Computed values

Task: estimate the DFT-PBE result for the (100) face of hafnium oxide (HfO2) [Pca2_1] (film 10.4 angstroms in thickness).
Answer: calculated energy band gap 4.2 eV
Experiment gives bulk HfO2 (phase not stated) a band gap of 5.8 eV (approximate value).

Task: estimate the DFT-PBEsol result for v_As^× in NbSiAs [P4/nmm] (24 atoms/cell).
Answer: mean radial shift ⟨Δr⟩ of the defect's first neighbours (negative if inward) -0.010 Å and largest displacement of a host atom 0.055 Å

Q: What does PBE+D3(BJ) give for massicot (lead(II) oxide)?
A: The cell parameter a is 5.869 Å, the b lattice parameter is 5.532 Å, the c is 4.789 Å, the density is 9.533 g cm⁻³, the mean nearest-neighbour (NN) spacing is 2.256 Å and the mean interlayer distance is 5.869 Å.
As measured, PbO (Pbcm) has a = 5.893, b = 5.49, c = 4.753 Å (orthorhombic beta, powder, 295 K, Pbcm setting, neutron diffraction, on the paper's own axes) and a density of 9.641 g/cm³ (massicot (β), X-ray density).

Task: estimate the DFT-PBE result for Fe_Ga (4-fold site) in Al2Ga2N3As [P3m1] (1/8 substitution).
Answer: cell parameter a 3.337 Å, c 11.34 Å, doped-site bond distance d_avg, averaged over the 4 nearest neighbours 2.072 Å and relative change in mean atomic volume -0.938 %

Task: estimate the DFT (LDA) result for a neutral Se-on-Te antisite in PbCdSeTe [R3m] (under +3% of biaxial strain in the (0001) plane (on the ordered crystal's own axes), 28-atom cell, from the pure elements).
Answer: formation energy E_f -0.2 eV

Q: What does DFT-r2SCAN give for Ca6Ge2SO [C2/m] (remark: doubtful: the cell and its end members may not have kept one structure)?
A: The mixing enthalpy with respect to Imma Ca3GeO and Imma Ca3GeS is 36.73 meV atom⁻¹.

Q: What does DFT-PBEsol give for a (11-20)-oriented ordered Sn0.25Si0.75 surface [R3m] (4.1-Å-thick slab passivated with hydrogen)?
A: The EA is 2.9 eV.

Task: estimate the PW91 result for ordered ZnTe0.5Se0.5 [Pmc2_1].
Answer: harmonic average of the effective mass of holes over crystal directions 0.226 m0